Simulation summary

W2CuRh (Pmm2) by HSE12 -> volume 14.1 Å³/atom
TiRu₂P₂ (No. 139) by PET-MAD-S 1.6 (machine-learned potential) -> volume 14.1 Å³/atom
ZrSe5 (Cmcm), -0.8% uniaxial strain along [001] by rVV10 -> volume 27.0 Å³/atom
In₄P₃Sb (No. 160) by LDA -> volume 27.0 Å³/atom
TaPt₆Al (No. 123) by PBEsol -> volume 15.0 Å³/atom
double perovskite La₂FeCoO₆ (No. 148) by SevenNet-l3i5 (machine-learned potential) -> volume 12.1 Å³/atom
Sn₄S₆TeSe (No. 156) by r²SCAN+D3(BJ) -> volume 24.8 Å³/atom
Mo2Si3C5 (R3m), +2% biaxial strain in the (0001) plane by HISS -> volume 11.3 Å³/atom
Mg3Y (Pm-3m) by PET-OMAD-S (machine-learned potential) -> volume 25.0 Å³/atom
cubic BN, -0.5% uniaxial strain along [111] by PET-OMat-S+D3(BJ) (machine-learned potential) -> volume 5.8 Å³/atom [measured: unstrained BN (F-43m): volume 5.91 Å³/atom (diffraction)]
In3Al2P2Sb3 (R3m), +1.5% uniaxial strain along [1-100] by PBEsol -> volume 28.7 Å³/atom
NaKSeS (P3m1) by MS2 -> volume 28.7 Å³/atom
CuBiOTe (No. 129) by PBEsol -> volume 19.0 Å³/atom
La₂Ga₂TeSe₃ (No. 6) by PET-OMat-S (machine-learned potential) -> volume 26.3 Å³/atom
LuNiF₆ (No. 148) by r2SCAN (remark: doubtful: the cell isn't fully relaxed) -> volume 13.4 Å³/atom
Hf₂TiSiO₈ (No. 119), at 3 GPa by PET-OMat-S+D3(BJ) (machine-learned potential) -> volume 11.3 Å³/atom
BiOF (R-3m) by MACE-MPA-0+D3(BJ) (machine-learned potential) -> volume 15.7 Å³/atom [measured: BiOF (P4/nmm): volume 14.57 Å³/atom (diffraction)]
YTaAs (No. 139) by r2SCAN -> volume 20.4 Å³/atom
ZnPtPd2 (P4/mmm) by r2SCAN -> volume 14.6 Å³/atom
BaCu₄P₂ (No. 166) by r2SCAN -> volume 16.6 Å³/atom
Pb₆CdSe₇ (No. 139), -0.5% biaxial strain in the (110) plane by r2SCAN -> volume 28.5 Å³/atom
RbScTe2 (P-3m1) by PET-OMAD-S (machine-learned potential) -> volume 33.1 Å³/atom
Ta₂Nb₂GeSi (No. 99) by HSEsol -> volume 16.3 Å³/atom
AlIn₂Se₂P₂ (No. 12) by PBEsol -> volume 21.4 Å³/atom